Compound; Symmetry; Case; measured; Functional; Remark; Highest Γ-point phonon frequency [cm⁻¹]
2H-SnS2; P-3m1; +0.8% biaxial strain in the (10-10) plane; unstrained SnS2 (P-3m1): highest zone-centre phonon 339 cm⁻¹ (single crystal, room-temperature far-infrared reflectivity); rVV10; without LO-TO splitting; 312
TaZr3C2N2; R-3m, No. 166; +3% (0001) biaxial strain, out-of-plane dimension fixed; -; PET-OMat-S (machine-learned potential); without LO-TO splitting; 590
Mo4Ti3Ta; Pmmm, No. 47; -; -; GGA-PBEsol; without LO-TO splitting; 256
AlSrNaH6; F-43m, No. 216; +4.5% shear, axes [001] and [110]; -; r²SCAN; without LO-TO splitting; 1586
Ti3Si; I4/mmm, No. 139; -; -; BEEF-vdW; without LO-TO splitting; 327
HfMg2O4; Fd-3m, No. 227; P = 4 GPa; -; r²SCAN; without LO-TO splitting; 816
CuYTe2; P3m1, No. 156; -; -; LDA; without LO-TO splitting; 190
SnSi4C; Imm2, No. 44; P = 8 GPa; -; GGA-PBEsol; without LO-TO splitting; 613